Within r²SCAN+rVV10, RbVF3 in R-3m, #166 is found to have an atomic volume of 15 Å³ per atom. As measured, RbVF3 (Pm-3m) has a volume of 14.63 Å³/atom (diffraction).
Cs2ZrTe3 in Cmcm, #63 was studied in PBE, where its atomic volume equals 57 Å³ per atom.
CaZr2OsCu2 in P-3m1, #164 was studied in r2SCAN, where its atomic volume equals 19 Å³ per atom.
CuMnF4 in I4/mcm was studied in PBE, where its atomic volume equals 12 Å³ per atom.
Within PBE, α-quartz silica in P3221, #154 is found to have an atomic volume of 13 Å³ per atom. As measured, it has a volume of 12.58 Å³/atom (diffraction).
MnV2F6 in P42/mnm, #136 was studied in r²SCAN+U, where its atomic volume equals 13 Å³ per atom.
YCrS3 in Pnma, #62 was studied in r²SCAN+rVV10, where its atomic volume equals 19 Å³ per atom.
LuHfNi4 in F-43m, #216 was studied in r2SCAN, where its atomic volume equals 14 Å³ per atom.
Within r²SCAN+U, manganese(IV) oxyhydroxide (MnO(OH)2) in P1, #1 is found to have an atomic volume of 8 Å³ per atom.
MnCrF4 in I4/mcm, #140 was studied in r2SCAN, where its atomic volume equals 12 Å³ per atom.
Within r²SCAN+D4, zirconium dichloride (ZrCl2) in Pmmn, #59 is found to have an atomic volume of 23 Å³ per atom. Experimentally, ZrCl2 (R3m) has a volume of 21.33 Å³/atom (diffraction).
Within r2SCAN, Rb6V11O28 in P1, #1 is found to have an atomic volume of 16 Å³ per atom.